revPBE run on 2H-tungsten diselenide [No. 194], +3% biaxial strain in the (0001) plane finished: calculated band gap = 0.84 eV; vs experiment: unstrained WSe2 (2H, P63/mmc): band gap 1.2 eV (bulk, indirect)
r²SCAN run on Se [Pm-3m] finished: average volume per atom = 22.3 Å³ per atom; vs experiment: Se (P21/c): volume 30.13 Å³/atom (diffraction)
RPBE run on LaAlTa2S8 [Cm], -3% biaxial strain in the (001) plane (remark: doubtful: it includes the strain energy of another functional's geometry) finished: E(ε) − E(0) = 20.87 meV/atom
SevenNet-0 (machine-learned potential) run on TaMoCN [No. 160] finished: ΔEf = -0.51 eV/atom
r²SCAN+rVV10 run on Co2NiPt [No. 139] (remark: doubtful: it includes the strain energy of another functional's geometry) finished: ΔEf = -0.10 eV/atom
GGA-PBE run on Ga2Al2N3As [No. 6], +1% uniaxial strain along [100] finished: DOS near EF (about ±0.2 eV) = 0.061 states/eV per atom
GGA-PBEsol run on simple hexagonal tin finished: second-order elastic constant C13 = 12.09 GPa, second-order elastic constant C33 = 146.7 GPa, second-order elastic constant C44 = 20.64 GPa, Voigt-Reuss-Hill Poisson ratio ν_VRH = 0.318, longitudinal acoustic velocity (polycrystalline average) = 3.448 km s⁻¹, S-wave velocity of the polycrystalline material = 1.782 km s⁻¹; vs experiment: Sn (I41/amd): Poisson's ratio 0.34 (298 K), transverse speed of sound 1670 m/s (298 K, rolled); Sn (phase not stated): longitudinal speed of sound 3.32 km/s (bulk (plate) velocity)
PBE+D3(BJ) run on HfSnSe4 [No. 10], at 4 GPa finished: lattice parameter a = 5.720 Å, lattice constant b = 3.694 Å, c = 6.544 Å, mass density = 7.365 g cm⁻³, mean nearest-neighbour distance = 2.658 Å, mean Sn-site bond distance (CN = 6) = 2.704 Å